{"compound": "NiAs-type RhBi", "space_group": "#194", "method": "DFT-PBE", "average volume per atom [Å^3/atom]": 21.6, "expt.": "volume 20.55 Å³/atom (diffraction)"}
{"compound": "melilite-type Y2Be2SiO7", "method": "DFT (LDA)", "ΔHf [eV per atom]": -3.54}
{"compound": "NaScB2O5", "space_group": "P21/c", "method": "DFT-r2SCAN", "ΔHf [eV per atom]": -2.92}
{"compound": "LaThRu2(100) surface", "space_group": "#221", "method": "r2SCAN+rVV10", "surface energy γ [J/m2]": 1.30}
{"compound": "+1% strained Si surface made up of Cl-Si-Si-Br dimers", "method": "DFT-PBE", "strain and steric energy penalty [eV per dimer]": 0.08, "ionisation energy [eV]": 5.51}
{"compound": "three-coordinated fluorine in 4.6-nm-thick HfO2 on top of 1.6-nm-thick SiO2 with a dipole potential step of +0.4 V", "method": "HSE06 trap levels in multiphonon rate equations with Poisson's equation", "log₁₀ ΔVGS(th) (mV)": -0.247}
{"compound": "GaN: the GaN(10−10) surface with 2 O and 1 H added, and 1 N removed, structure 38a25d", "method": "Our DFT code (PBEsol)", "ΔE vs. initial structure [eV]": -0.65}
{"compound": "K4CaI6", "space_group": "R-3c", "method": "r2SCAN+rVV10", "average volume per atom [Å^3/atom]": 41.5}
{"compound": "Ba3BiO", "space_group": "#221", "method": "r2SCAN+rVV10", "D_calc [g/cm³]": 6.67, "energy relative to competing phases [meV atom⁻¹]": 25, "cohesion energy [eV per atom]": 4.17, "electronic DOS g(EF) [per eV per atom]": 0.53}
{"compound": "ilmenite-type TlSbO3", "space_group": "#148", "method": "r2SCAN+rVV10", "average volume per atom [Å^3/atom]": 17.2, "expt.": "TlSbO3 (P6322): volume 17.40 Å³/atom (diffraction)"}
{"compound": "Na3YH2O2", "space_group": "#166", "method": "DFT-r2SCAN", "total magnetic moment per atom [μB per atom]": 0.00}
{"compound": "HF with TFA additive at 215 °C, 20000 Pa", "method": "PySCF (B3LYP, small basis)", "remark": "the pressure is the additive's, beside 1,000 Pa of HF", "additive's share of the nitride etching rate": 0.99, "co-reactant-assisted TS energy on oxide [eV]": 0.11, "log10 of the nitride etching rate in nm min⁻¹": -0.69, "log10 of the nitride selectivity": 3.95}
{"compound": "CaPt3O4(211) surface", "space_group": "#223", "method": "r2SCAN+rVV10", "E_vac − EF [eV]": 4.99}
{"compound": "EuIr2B2", "space_group": "#139", "system": "face: (0 0 1)", "method": "a learned potential, on slabs that it relaxed and DFT didn't", "area-weighted surface energy of the Wulff shape (MLIP-relaxed slabs, no DFT relaxation) [J/m2]": 1.82, "fractional contribution of the dominant facet family to the Wulff surface area, using MLFF-relaxed rather than DFT-relaxed slabs [%]": 30, "flatness of the Wulff polyhedron based on surface slabs relaxed only with a machine-learned force field": 1.6, "elongation of the equilibrium crystal shape from slabs relaxed with a machine-learned potential rather than DFT": 1, "Wulff particle sphericity Ψ (surface slabs relaxed by a machine-learning force field, not DFT)": 0.93, "Wulff area fraction of {001} from slabs relaxed with a machine-learned potential and not with DFT [%]": 21}
{"compound": "hexagonal SmF3", "space_group": "#165", "method": "DFT-r2SCAN", "remark": "4f levels left out", "calculated band gap [eV]": 8.61}
{"compound": "Na2SiO2(OH)2", "space_group": "C2", "method": "DFT-r2SCAN", "average volume per atom [Å^3/atom]": 10.2}